BaCaVO(PO$_4$)$_2$ (P2$_1$/c)
functional: r2SCAN+U
K$_0$: 86 GPa

NiSnF6 (R-3)
functional: r2SCAN+U
magnetic moment: 0.00 μ_B/atom

ThCu$_5$Hg (Pnma)
functional: r²SCAN
K$_0$: 125 GPa

rocksalt SrO
functional: r2SCAN+rVV10
atomic volume: 17.0 Å³ per atom
experiment: volume 17.01 Å³/atom (diffraction)

ZnMn3O7·3H2O (R-3)
functional: r2SCAN+U+rVV10
D$_{calc}$: 3.94 g/cm^3
energy above the convex hull of competing phases: -2 meV per atom
experiment: density 4 g/cm³ (chalcophanite)

LuNi$_4$As$_2$ (P4$_2$/mnm), (210) slab, no spin
functional: r²SCAN
surface formation energy: 1.59 J/m^2

Hf$_4$CoAg (F$\bar{4}$3m), double counting: fixed, bands: r2scan, kelvin: 600
functional: r2SCAN+DMFT at 600 K with a fixed double counting, paramagnetic
DMFT-calculated electronic gap of the paramagnet: 0.0 eV
DMFT mass enhancement: 1.03
electronic specific heat coefficient γ per formula unit from dynamical mean-field theory: 14.4 mJ/(mol K²)
local magnetic moment at long times in dynamical mean-field theory: 0.06 μ_B
instantaneous on-site magnetic moment m$_{inst}$ (DMFT): 1.39 μ_B

RuTaO$_4$ (Cmmm)
functional: r²SCAN
shear modulus of elasticity: 84 GPa
elastic modulus (E): 226 GPa